MgCdSe₂ (Cm) by r2SCAN+rVV10 and r2SCAN (remark: signs depend on the cell's orientation) => piezoelectric matrix element e11 (stress-charge form) -0.24 C m⁻², piezoelectric matrix element e12 (stress-charge form) 0.11 C m⁻², piezoelectric matrix element e13 (stress-charge form) 0.14 C m⁻², piezoelectric matrix element e15 (stress-charge form) -0.10 C m⁻², piezoelectric matrix element e24 (stress-charge form) 0.20 C m⁻², piezoelectric matrix element e26 (stress-charge form) 0.10 C m⁻²
Ca2AuN (Cmcm), holes by HSE06 + spin-orbit coupling => max. power factor/τ (T = 300 K) 20 ×10¹⁰ W/(m K² s), max. power factor/τ (T = 600 K) 24 ×10¹⁰ W/(m K² s), max. power factor/τ (T = 900 K) 18 ×10¹⁰ W/(m K² s)
delafossite AgAlO2 (R-3m) by r2SCAN (remark: without LO-TO splitting) => maximum zone-center phonon frequency (no LO-TO splitting) 712 cm-1; vs experiment: highest zone-centre phonon = 711 cm⁻¹ (3-layer polytype, powder, Raman)
Zr₂Ni₂GaBi (I-42d) by r2SCAN => frequency of the strongest IR mode 242 cm-1, integrated intensity of the strongest infrared absorption band 504 km/mol, total IR intensity 1789 km/mol, highest polar LO phonon frequency 261 cm-1
LuAlO₃ (I4/mcm) by r2SCAN (remark: has imaginary modes; without LO-TO splitting) => maximum zone-center phonon frequency (no LO-TO splitting) 819 cm-1
TaO (Pm-3m) by r2SCAN (remark: without LO-TO splitting) => maximum zone-center phonon frequency (no LO-TO splitting) 519 cm-1
Zr₂Pd₂GaBi (I-42d) by r2SCAN => effective e_33 along the optimum direction 0.19 C m⁻², maximum longitudinal piezoelectric coefficient d_33* 1.5 pC/N, maximum shear piezoelectric coefficient d 3.1 pC/N, unsigned hydrostatic piezo coefficient d_h 0.0 pC/N, maximum g_33 over all directions 7.1 mV m/N, largest squared electromechanical coupling coefficient for thickness vibration 0.1 %
ZrTeS₂ (P2₁/m), T/K = 300 by r2SCAN+rVV10 => phonon frequency below which 50% of the heat is carried for a grain size of 100 nm 65 cm-1, phonon frequency below which 90% of the heat is carried for a grain size of 100 nm 191 cm-1